Simulation summary

r²SCAN run on spinel Fe2MgO4 finished: volume per atom = 11 Å^3/atom; vs lab value: volume = 10.43 Å³/atom (diffraction)
r²SCAN run on Ga2NiZr6 (space group P-62m) finished: largest atom-resolved magnetic moment = 0.05 μB, volume magnetization μ0M = 0.05 T, magnitude of the spin polarisation of the Fermi-level density of states = 19 %
r2SCAN+rVV10 run on Al3Sr3N5 (space group P-1), (-111)-oriented surface finished: surface formation energy = 1.4 J m⁻²
r²SCAN run on CdCu2GeTeS3 (space group Cm), neutral vacancy on the Cu sublattice, copper chemical potential at its upper limit finished: E_form = 0.4 eV
r²SCAN run on MgF2 (space group Pa-3) finished: shear modulus μ = 63 GPa, Young's modulus = 160 GPa; vs lab value: MgF2 (P42/mnm): shear modulus = 54.7 GPa; MgF2 (tetragonal, P42/mnm): Young's modulus = 138.5 GPa
r²SCAN run on IrMnSi (space group Pnma) finished: heat of formation = -0.7 eV per atom
r²SCAN run on Ni3Sc2 (space group Cmce) finished: volume per atom = 15 Å^3/atom
r²SCAN run on Au4Pd4Zr (space group I4/mmm) finished: volume per atom = 17 Å^3/atom
G0W0@r2SCAN run on CaSiO3 (space group P2_1/c) finished: calculated G0W0 band gap = 8.09 eV
HSE06 run on MgZn2As2 (space group P-3m1) finished: calculated smallest valence-to-conduction band separation at the same k-point = 1.57 eV, calculated E_gap with SO coupling = 0.58 eV
r²SCAN run on NeMo12N9 (space group Imm2), spin polarisation off finished: density = 8.75 g cm⁻³, cohesive energy = 5.07 eV per atom, N(EF) = 0.281 per eV per atom
r²SCAN run on Al2CuMn (space group P4/mmm), (001)-oriented surface finished: surface formation energy = 1.7 J m⁻²
r2SCAN+rVV10 run on K2MgGeTe4 (space group I-42m) finished: volume per atom = 33 Å^3/atom
r²SCAN run on NiCs2As2 (space group Cmcm), (350)-oriented surface, spin polarisation off (remark: perhaps lowered by a distortion) finished: surface formation energy = 0.3 J m⁻²
G0W0 with the Bethe-Salpeter equation (from r2SCAN) run on cubic V2HfO7 (space group Pa-3) finished: calculated optical gap E_opt from G_0W_0 plus the Bethe-Salpeter equation = 3.64 eV, lowest direct exciton energy (G0W0+BSE) = 3.66 eV, calculated exciton binding energy included in the optical gap = 1.16 eV
the study of doping limits (r2SCAN+rVV10, against HSE06's band edges) run on AlCsSe2 (space group C2/c) finished: p-type Fermi-level pinning energy above the valence-band maximum = -0.58 eV, CBM energy minus n-type Fermi-level pinning energy = 0.23 eV
r²SCAN run on Al15Ga32SbO72 (space group P3) finished: magnetic moment = 0.0 μB/atom
r²SCAN run on TiKIO6 (space group P312) finished: volume per atom = 15 Å^3/atom
r²SCAN run on Ni4SrO8 (space group R-3m) finished: magnetic moment = 0.0 μB/atom
r2SCAN+rVV10 run on CdBiO2Cl (space group P2_1/m) finished: shear modulus μ = 21 GPa, Young's modulus = 56 GPa
r²SCAN run on FeGdO3 perovskite finished: density = 7.56 g cm⁻³, energy relative to competing phases = -4 meV per atom, cohesive energy = 6.20 eV per atom; vs lab value: density = 7.531 g/cm³ (perovskite, from unit-cell volume)
r²SCAN run on Re3VZr2 (space group P6_3/mmc) finished: volume per atom = 17 Å^3/atom
r²SCAN run on SnRh2Ho (space group I4/mmm), (112)-oriented surface finished: surface formation energy = 1.1 J m⁻²
r2SCAN+rVV10 run on GeSi7 (space group P-43m) finished: heat of formation = 0.0 eV per atom